Simulation summary

## cubic RbTlCl3 (Fm-3m, no. 225)
PBEsol+D3 results
calculated band gap: 0.85 eV

## monoclinic CoAuAs2S2 (P21, no. 4)
DFT-PBE results
lattice constant a: 5.877 Å
lattice constant b: 5.914 Å
lattice constant c: 5.964 Å
density: 7.528 g/cm³
mean distance to the nearest neighbour: 2.366 Å
β of the conventional cell: 90.09 °

## orthorhombic Co2Pd (Immm, no. 71)
PET-OMat-S (machine-learned potential) results
volume: 12.5 Å³ per atom

## Ti2BC (P21/m), (100) surface, 4.4 Å film
DFT-PBEsol results
work function: 3.25 eV

## (001) rock-salt lead selenide surface (Fm-3m, no. 225), 6.2 Å thin film
DFT (LDA) results
surface energy: 0.27 J/m²

## monoclinic RbInBr4 (P21/c, no. 14)
DFT (r2SCAN) results
energy of formation: -1.44 eV per atom

## trigonal CoNi2Si6 (P-3m1, no. 164)
vdW-DF results
remark: doubtful: it includes the strain energy of another functional's geometry
energy of formation: -0.15 eV per atom

## elpasolite Rb2NaYF6
DFT (r2SCAN) results
calculated widest gap near the Fermi level: 7.615 eV
calculated gap between filled and empty levels: 7.615 eV

## double perovskite strontium aluminum tantalate, neutral Al_{Ta} defect, cell size N_atoms = 40
DFT-PBE results
remark: doubtful
net spin moment of the cell: 0.000 μB
largest spin moment on one atom: 0.000 μB

## rhombohedral aluminum carbide, neutral C_{Al} defect (4-fold site), 28-atom supercell at -1.5% equibiaxial strain parallel to (0001), C-rich growth conditions
TPSS results
remark: doubtful: it includes the strain energy of another functional's geometry
defect formation energy: 4.69 eV

## half-Heusler HfNiSi
DFT-PBEsol results
calculated smallest direct gap: 1.114 eV

## (010) monoclinic ordered Ga0.75Al0.25N surface (Cm, no. 8), 8.0 Å thin film
HSE06@PBE results
electron affinity: 3.57 eV

## rhombohedral ScInAlGaO6 (R3, no. 146)
LAK results
energy of formation: -2.80 eV per atom

## Rb2SiF6 (Fm-3m), (110) surface, 6.1 Å film
DFT (r2SCAN) results
ionization potential: 8.46 eV

## monoclinic AlNbN2Br2 (Pm, no. 6), 2D slab, 2 layers thick
vdW-DF-cx results
remark: doubtful
electron affinity: 4.60 eV

## tetragonal bismuth oxychloride
PBE+D3(BJ) results
lattice constant a: 3.907 Å
lattice constant c: 7.328 Å
density: 7.730 g/cm³
mean distance to the nearest neighbour: 2.576 Å
mean spacing of the layers: 7.329 Å
measured: a = 3.887, c = 7.354 Å (diffraction), density 7.72 g/cm³ (bismoclite)

## 2H-lanthanum dibromide, 2D slab, 4 layers thick
PBE+D3(BJ) results
mean distance to the nearest neighbour: 3.034 Å
height between the outermost atoms: 24.52 Å
mean spacing of the layers: 6.890 Å

## (11-20) rhombohedral Li2BiNbO6 surface (R-3, no. 148), 10.3 Å thin film
DFT (LDA) results
ionization potential: 7.45 eV

## ScZnInO4 (R3m), (11-20) surface, 8.5 Å film
DFT-PBE results
electron affinity: 3.14 eV

## cubic ordered Ga0.5Al0.5Ni (Fm-3m, no. 225), neutral Al_{Ni} defect, 32-atom supercell, referenced to the pure elements
PET-OMat-S (machine-learned potential) results
defect formation energy: 1.49 eV

## InGaN2 (Pmn21)
DFT-PBE results
lattice constant a: 3.387 Å
lattice constant b: 5.946 Å
lattice constant c: 5.480 Å
density: 6.398 g/cm³
mean distance to the nearest neighbour: 2.014 Å
shortest distance between two atoms: 1.949 Å

## (001) orthorhombic Au2AgSn surface (Cmcm, no. 63), 9.8 Å thin film
optB88-vdW results
remark: doubtful: it includes the strain energy of another functional's geometry
surface energy: 0.59 J/m²

## β′-TiNi2Al, neutral Al_{Ni} defect, 32-atom supercell, referenced to the pure elements
WC results
remark: doubtful: it includes the strain energy of another functional's geometry
defect formation energy: 0.95 eV

## ZrTiO4 (I41/a), (001) surface, 5.2 Å film
SevenNet-l3i5 (machine-learned potential) results
surface energy: 0.71 J/m²